When Ag3NSeO3 (R3c, #161) is calculated with HSE06, the theoretical direct band gap is 2.23 eV, the volumetric mass density is 6.14 g/cm³ and the ΔE vs. competing phases is 334 meV atom⁻¹.
We ran r2SCAN on the Cu2BeSnS4(110) surface (I-42m, #121) (remark: may be polar) and found that its surface energy per unit area is 0.55 J m-2.
We ran TASK on α-quartz SiO2 and found that its theoretical electronic band gap is 8.77 eV. As measured, it has a band gap of 9.0 eV (quartz, approximate).
We ran r2SCAN on the (113) surface of Mg7Pd2Ga2 (C2/m) and found that its WF is 3.80 eV.
We ran r²SCAN+rVV10 on Zr3TeCl7 (P-3m1, #164) and found that its volume is 26.7 Å3/atom.
We ran r2SCAN on the Cu8InSn3S12(111) surface (P1, #1) and found that its surface energy per unit area is 0.43 J m-2.
When Ta2Mn3Ru (P63/mmc) is calculated with r2SCAN, the net magnetic moment μ is 0.00 Bohr magnetons per atom.
We ran HSE06 on TlHPO3 (P21/c) and found that its formation energy per atom is -1.57 eV/atom.
When CrAlSi (I4mm, #107) is calculated with r2SCAN, the formation energy per atom is -0.15 eV/atom.
When ZnZrN2 (I4_1/amd, #141) is calculated with r²SCAN+rVV10, the net magnetic moment μ is 0.00 Bohr magnetons per atom.
When SrNiAl4 (Pmma) is calculated with r2SCAN, the average energy of a set of vacancies is 1.07 eV.
When ScMn6GaSn5 (P-6m2, #187) is calculated with r2SCAN (remark: the magnetic order is undecided), the net magnetic moment μ is 0.00 Bohr magnetons per atom.
When Dy2RhAl4Si2 (I4/mmm, #139) is calculated with r2SCAN (remark: 4f moments left out), the net magnetic moment μ is 0.00 Bohr magnetons per atom.
We ran r2SCAN on Sc5ZrC4 (C2/m) and found that its volume is 15.7 Å3/atom.
We ran r2SCAN on Ba2CuO3 (Immm, #71) and found that its elongation of the crystal's equilibrium form is 1.02, its flatness of the equilibrium crystal shape is 1.184, its Wulff area fraction of the main facet family is 52 %, its ⟨γ⟩_Wulff is 0.53 J m-2, its 5 nm particle formation energy is -2.106 eV/atom and its particle sphericity from the Wulff construction is 0.83.
When Sr23Ca8HoO32 (P4/mmm) is calculated with r²SCAN0 (remark: 4f levels left out), the theoretical electronic band gap is 0.00 eV.
We ran r²SCANh on NbFeSb half-Heusler and found that its theoretical direct band gap is 2.03 eV, its theoretical band gap including spin-orbit coupling is 1.27 eV, its volumetric mass density is 8.75 g/cm³ and its ΔE vs. competing phases is 133 meV atom⁻¹. Measurements on it find a band gap of 0.51 eV (at an unstated temperature, from high-temperature transport measurements).
When pyrochlore Tb2Ti2O7 is calculated with r2SCAN, the formation energy per atom is -3.65 eV/atom.
When ZnIn2SnAs4 (I-42m, #121) is calculated with HSE06, the theoretical electronic band gap is 0.49 eV.
We ran r2SCAN on Na2ReO3 (P6_3/mcm, #193) and found that its net magnetic moment μ is 0.00 Bohr magnetons per atom.
When Sc6SiS4 (C2/m, #12) is calculated with r2SCAN, the formation energy per atom is -1.69 eV/atom.
When the Hf4C3N(01-18) surface (R-3m, #166) is calculated with r²SCAN+rVV10, the WF is 3.32 eV.
When Ta5Pt (C2/m) is calculated with r2SCAN, the volume is 17.4 Å3/atom.
We ran r2SCAN on Pd at infinite dilution in Hf5Si4 (P4_12_12, #92) and found that its Pd solution enthalpy is -0.17 eV, its enthalpy of solution of Pd at saturation is 1.06 eV and its ΔV per Pd atom is -6.8 Å³.